Task: estimate the r2SCAN result for IrS2 in P-1.
Answer: shear modulus 32 GPa and E-modulus 77 GPa

Task: estimate the r²SCANh result for Cu16B15AsSe16S16 in P1.
Answer: total magnetic moment per atom 0.00 Bohr magnetons per atom

Q: What does r2SCAN give for Al2 O4 Pb1 in Cmcm (remark: with spin-orbit coupling)?
A: The energy relative to competing phases is 60 meV/atom.

Q: What does r2SCAN give for Cr2 Ge1 O12 Zr2 in Pbcn?
A: The B0 is 40 GPa.

Q: What does r2SCAN give for the (116) surface of Ac2MoO6 in I41/acd?
A: The IP is 5.85 eV.

Q: What does G0W0 with spin-orbit coupling give for O6 Pb2 Sb1 Y1 in P2_1/c?
A: The calculated band gap is 3.95 eV.

Q: What does r2SCAN give for B1 Li1 O6 Si2 in C2?
A: The average volume per atom is 10.6 Å³/atom.
Measurements on B1 Li1 O6 Si2 (P21) find a volume of 11.12 Å³/atom (diffraction).

Task: estimate the r²SCAN+rVV10 result for the Br23 Cs8 Pb8 Tl1 (130) surface in Cm (remark: perhaps lowered by a distortion).
Answer: surface energy σ 0.26 J/m2

Q: What does r2SCAN give for Mo1 O8 Sr2 W1 in I-4?
A: The density is 5.51 g/cc and the cohesive energy (E_coh) is 6.16 eV/atom.

Q: What does PBEsol give for Ni3 Ti1 Zn4 in R-3m?
A: The enthalpy of formation is -0.18 eV/atom.

Q: What does G0W0@r²SCAN, before the exciton give for Pd(SeO3)2 in P21/c?
A: The calculated G₀W₀ quasiparticle gap (excitonic effects neglected) is 3.03 eV.

Q: What does HSE06 give for Mg2AlO2(BO3) in Pbam?
A: The calculated band gap is 7.36 eV.